First-principles data

Q: What does PBE give for Rh (Fm-3m)?
A: The mean density of states in a window of roughly ±0.4 eV centred on E$_F$ is 1.466 states/eV per atom.

Task: estimate the PBEsol result for AlRu$_2$Nb (P4/mmm).
Answer: formation enthalpy -0.58 eV/atom

Task: estimate the PET-OMAD-S (machine-learned potential) result for B2 cobalt aluminide (Pm$\bar{3}$m) (-1% equibiaxial strain in (001)).
Answer: average volume per atom 11.1 Å3/atom

In experiments on SiC (F-43m), the hole mass is 0.45 m_e (3C).
Task: estimate the SCAN result for 3C-SiC (F-43m).
Answer: hole effective mass (harmonic mean over directions) 0.475 m₀

Task: estimate the PET-OMat-S (machine-learned potential) result for NaCu2 (P6/mmm).
Answer: B$_0$ 32 GPa

Measurements on Pt (Fm-3m) find an electron–phonon coupling constant of 0.6 (empirical, from tunnelling, Tc and specific heat).
Task: estimate the r2SCAN result for face-centered cubic platinum (remark: doubtful).
Answer: electron-phonon coupling strength λ 0.686

Task: estimate the RPBE+D3+SOC result for rock-salt MgSe (Fm-3m) (-1.5% uniaxial strain along [110]).
Answer: hole effective mass (harmonic mean over directions) 0.365 m₀, strain energy E$_s$ 1.661 meV atom⁻¹ and stress along the uniaxial loading direction (positive for tension) -1.730 GPa

In the lab, CdTe (F-43m) shows a shear modulus of 14.2 GPa, a Young's modulus of 36.5 GPa, a C11 of 53.51 GPa (zincblende, 298 K), a C12 of 38.3 GPa (cubic, single crystal, 77 K, ultrasonic or resonance frequency) and a C44 of 20 GPa (single crystal).
Q: What does LDA give for zinc-blende cadmium telluride (F$\bar{4}$3m)?
A: The Voigt–Reuss–Hill shear modulus is 15.20 GPa, the Hill Young's modulus E$_H$ is 41.00 GPa, the C11 is 57.59 GPa, the C12 is 38.97 GPa and the C44 is 21.11 GPa.

Task: estimate the LDA (VWN) result for AlGaScN$_3$ (P3m1).
Answer: hole effective mass (harmonic mean over directions) 0.679 m₀

When unstrained SiO2 (quartz, P3121) is measured, the band gap is 9.0 eV (approximate).
Task: estimate the PBE+D3 result for α-quartz silicon dioxide (+3.6% uniaxial strain parallel to [0001]).
Answer: calculated energy gap 5.74 eV

Measurements on unstrained Ag (fcc, Fm-3m) find a resistivity of 1.63 μΩ cm.
Task: estimate the r2SCAN result for Ag (Fm-3m) (-3% biaxial strain in the (001) plane, other dimensions held).
Answer: ρ(300 K) 1.4 micro-ohm cm

Task: estimate the MACE-MPA-0 (machine-learned potential) result for B$_2$AsSb (R3m) (+1.5% uniaxial strain parallel to [0001]).
Answer: strain energy E$_s$ 2.084 meV atom⁻¹ and stress along the uniaxial loading direction (positive for tension) 2.764 GPa

Q: What does PBEsol give for GaBPSb (P3m1) (-1.5% uniaxial strain parallel to [0001]) (remark: doubtful)?
A: The stress along the uniaxial loading direction (positive for tension) is -3.676 GPa.

Q: What does GFN1-xTB (tight binding) give for Ge$_5$Si (P3m1) (+0.75% equibiaxial strain in (11$\bar{2}$0))?
A: The average volume per atom is 24.2 Å3/atom.

Task: estimate the PBE+D4 result for AlGa$_2$PSb$_2$ (I$\bar{4}$m2).
Answer: hole effective mass (harmonic mean over directions) 0.114 m₀

Q: What does PBEsol give for CuNa$_2$O$_2$ (I4/mmm)?
A: The average volume per atom is 13.9 Å3/atom.

Task: estimate the PBEsol result for Cu$_2$Pt (Fd$\bar{3}$m) (remark: without LO-TO splitting).
Answer: maximum zone-center phonon frequency (no LO-TO splitting) 394 cm⁻¹

Q: What does r2SCAN give for Zn$_3$MgTe$_4$ (I$\bar{4}$2m)?
A: The average electron effective mass is 0.15 m₀.

Task: estimate the r2SCAN result for Ni3P (P6322).
Answer: mean density of states in a window of roughly ±0.2 eV centred on E$_F$ 0.390 states/eV per atom

Q: What does PBEsol give for RhIrAl2 (P4/mmm) (on the lattice of RhNiAl2)?
A: The average nearest-neighbor distance is 2.525 Å and the mean distance between the iridium site and the 8 closest atoms is 2.544 Å.

Q: What does PBEsol give for Ag$_2$NbTa (P4/mmm) (remark: without LO-TO splitting)?
A: The maximum zone-center phonon frequency (no LO-TO splitting) is 200 cm⁻¹.

Task: estimate the r2SCAN result for cubic magnesium stannide (+1.5% equibiaxial strain in (001)).
Answer: mean density of states in a window of roughly ±0.2 eV centred on E$_F$ 0.030 states/eV per atom, strain energy E$_s$ 3.445 meV atom⁻¹ and mean in-plane stress (negative in compression) 1.372 GPa

Q: What does PET-OMAD-S (machine-learned potential) give for Li2IrGa (F-43m)?
A: The Voigt–Reuss–Hill shear modulus is 39.34 GPa, the Hill Young's modulus E$_H$ is 104.5 GPa, the C11 is 123.4 GPa, the C12 is 90.55 GPa, the C44 is 69.61 GPa and the Voigt-Reuss-Hill Poisson ratio ν$_{VRH}$ is 0.328.

Q: What does PBE give for PbCdSe$_2$ (P$\bar{4}$m2)?
A: The hole effective mass (harmonic mean over directions) is 0.683 m₀.

Task: estimate the PET-OMAD-S (machine-learned potential) result for Al$_3$Ba$_3$Si$_2$GeH$_3$ (R3).
Answer: average volume per atom 20.5 Å3/atom

Experimentally, BP (F-43m) has a smallest direct gap of 4.25 eV (film, photo- and electroreflectance).
Task: estimate the GW (G0W0@PBE) result for zinc-blende BP (F-43m) (+0.75% biaxial strain in the (110) plane).
Answer: calculated lowest direct band-gap energy E$_{dir}$ 4.167 eV

In the lab, unstrained AlP (zincblende, F-43m) shows a smallest direct gap of 3.62 eV (300 K, excitonic gap, photoluminescence).
Q: What does HSE06@PBE give for zinc-blende aluminium phosphide (+1.6% equibiaxial strain in (110))?
A: The calculated lowest direct band-gap energy E$_{dir}$ is 3.772 eV.

In experiments on LaTe (Fm-3m), the resistivity is 50 μΩ cm (NaCl type).
Task: estimate the r2SCAN result for rock-salt lanthanum monotelluride (Fm$\bar{3}$m).
Answer: ρ(300 K) 30.3 micro-ohm cm

Experiment gives unstrained Cu2O (cuprite, Pn-3m) a band gap of 2.17 eV.
Q: What does rev-vdW-DF2 give for cuprite (copper(I) oxide) (-0.5% equibiaxial strain in (001))?
A: The calculated lowest direct band-gap energy E$_{dir}$ is 0.432 eV.

Q: What does PBEsol give for NbTaVC$_3$ (I4mm) (remark: without LO-TO splitting)?
A: The maximum zone-center phonon frequency (no LO-TO splitting) is 748 cm⁻¹.

Q: What does r2SCAN give for Al$_3$Ir (P6$_3$/mmc)?
A: The average volume per atom is 15.3 Å3/atom.

Task: estimate the PET-OMAD-S (machine-learned potential) result for Al$_2$GaPN$_2$ (P3m1).
Answer: B$_0$ 132 GPa